Simulation summary

## rhombohedral NaLi2LuF6 (R3)
HSE06 results
calculated least direct gap: 9.24 eV

## orthorhombic MgIn2SnN4 (Pmn2_1)
HSE06 results
calculated least direct gap: 1.51 eV
calculated band gap with spin-orbit coupling: 1.51 eV

## hexagonal Hf2ZrO3 (P-62m)
HSE06 results
calculated least direct gap: 0.64 eV

## tetragonal CaCdZrTiO6 (P4_2)
r2SCAN results
calculated least direct gap: 3.16 eV

## tetragonal SrAg2F8 (I422)
HSE06 results
calculated least direct gap: 3.76 eV

## rhombohedral Th3GeO4 (R-3m)
HSE06 results
calculated least direct gap: 0.68 eV

## orthorhombic Ca2MgP2 (Cmc2_1)
r2SCAN results
calculated least direct gap: 2.00 eV

## PdHf3O8 (Pnc2)
HSE06 results
calculated least direct gap: 2.28 eV

## hexagonal Tl2Ga4O9 (P6_3/mcm)
HSE06 results
calculated least direct gap: 2.47 eV
calculated band gap with spin-orbit coupling: 2.14 eV

## tetragonal MgIn2GeN4 (I-42m)
HSE06 results
calculated least direct gap: 1.95 eV
calculated band gap with spin-orbit coupling: 1.94 eV

## NaMgZnAlS4 (I-4)
PBE0 results
calculated least direct gap: 4.77 eV
density: 2.53 g/cm³
energy above competing phases: 36 meV/atom

## tetragonal BeGa2SiAs4 (I-4)
r2SCAN results
calculated least direct gap: 1.50 eV

## orthorhombic Ca3Hf2O7 (Cmc2_1)
HSE06 results
calculated least direct gap: 6.26 eV
calculated band gap with spin-orbit coupling: 6.14 eV

## monoclinic SrAlGeN3 (P2_1)
HSE06 results
calculated least direct gap: 4.20 eV
calculated band gap with spin-orbit coupling: 4.19 eV

## hexagonal NH4Lu2Be2F11 (P6_3)
HSE06 results
calculated least direct gap: 8.53 eV

## tetragonal tellurium trioxide (P4_2/mnm)
HSE06 results
calculated least direct gap: 2.42 eV
calculated band gap with spin-orbit coupling: 2.42 eV
lab value: TeO3 (R-3c): optical gap = 3.1 eV (at an unstated temperature, by diffuse reflectance)